Calculations on barium pernitride [I4/mmm, tetragonal] with GGA-PBEsol yield a bulk modulus B0 of 66 GPa. Calculations on FeMn2Ge [F-43m, cubic] with r2SCAN meta-GGA yield a ΔEf of 0.05 eV atom⁻¹. Calculations on PbVO2 [R-3m, rhombohedral] (uniaxial strain ε = +2% along [1-100]) with r2SCAN meta-GGA yield a lowest zone-center optical phonon frequency (negative if imaginary) of 28.94 cm⁻¹. Calculations on ordered Cd0.6Hg0.4Te [R3m, rhombohedral] with M08-HX yield a calculated minimum direct band gap of 3.025 eV. Calculations on wurtzite boron phosphide (uniaxial strain ε = -1.6% along [0001]) with CAM-B3LYP yield a calculated minimum direct band gap of 6.526 eV. Experimentally, BP (F-43m) has a smallest direct gap of 4.25 eV (film, photo- and electroreflectance). With MACE-MPA-0+D3(BJ) (machine-learned potential), we obtain for MoWSnS6 [Cm, monoclinic] an arithmetic mean of the Voigt and Reuss shear moduli of 31.93 GPa, an aggregate Young's modulus Y (VRH) of 78.82 GPa and a Voigt-Reuss-Hill Poisson ratio ν_VRH of 0.234. Calculations on PtPd2MnO6 [Cmmm, orthorhombic] with HISS (remark: doubtful) yield a calculated VBM–CBM gap of 0.54 eV. With r2SCAN meta-GGA, we obtain for Ga2NAs [R3m, rhombohedral] (under an applied pressure of 6 GPa) (remark: doubtful) an intraband plasma frequency ωp (isotropic average) of 2.284 eV, a Drude plasma frequency for light polarized in the basal plane of 2.553 eV and a ħω_p,c of 1.616 eV. With HSE06 hybrid DFT, we obtain for Al3ScSi2O10 [Pnn2, orthorhombic] a calculated VBM–CBM gap of 6.78 eV. Calculations on GaAgHf4N2 [P-6m2, hexagonal] with PET-MAD-S 1.6 (machine-learned potential) yield a ΔEf of -1.07 eV atom⁻¹. With r2SCAN meta-GGA, we obtain for A15 V3Au [Pm-3n] (-1.6% biaxial strain in the (110) plane) a theoretical density of 10.40 g/cc, an avg. NN distance rNN of 2.465 Å, a minimum first-shell distance around V of 2.381 Å, a largest V–ligand distance in the first coordination shell of 3.015 Å and an εzz (z normal to the (110) plane) of 1.720 %. With GLLB-SC, we obtain for B3As2N [Cmc21] a conduction-band effective mass of 0.35 m_0.